Simulation summary

Crystal & Symmetry & Case & measured & Functional & Computed min. direct gap [eV] \\
\hline
AlGa₅N₆ & Cmmm & (001)-plane biaxial strain: -2% & - & HISS & 3.639 \\
Al₇AsInN₅P₂ & Pm & uniaxial strain ∥ [010]: +2% & - & HSE06 & 0.646 \\
AlLuO₆Y₂ & R-3 & (10-10)-plane biaxial strain: +2% & - & HSE06 & 5.882 \\
Cl₄CuGa & I-4 & - & - & BEEF-vdW & 1.922 \\
Na2InYI6 & R3 & on the lattice of Na2InBiI6 & - & r2SCAN+D3(BJ) & 2.867 \\
KLaSe₂ & R-3m & using the RbLaSe₂ cell parameters & - & PBE0@PBE & 4.242 \\
titanium(IV) oxide(B) & - & - & TiO2 (anatase, I41/amd): smallest direct gap 3.5 eV & RS-DDH & 4.782 \\
zinc blende magnesium selenide & - & shear strain of +1.2% between the [001] and [110] directions & unstrained MgSe (zinc blende, F-43m): band gap 4.05 eV (300 K) & WC & 2.467 \\
trigonal Se & P3121 & - & smallest direct gap 1.95 eV (at an unstated temperature) & LDA & 0.938 \\
boron monoselenide & R-3m & (0001)-plane biaxial strain: +1.6% & - & evGW0@r2SCAN & 4.150 \\
Cu₃Ga₃Se₈Si & P-4 & - & - & evGW@r2SCAN & 1.833 \\
Bi₂GeO₅ & Cmc2₁ & +3% biaxial strain in (001), no Poisson relaxation & Bi2GeO5 (orthorhombic, Cmc21): optical gap 3.35 eV (powder, nanostructure, from absorption edge near 370 nm, nanosheet microflowers, UV-vis diffuse reflectance) & r2SCAN & 3.091 \\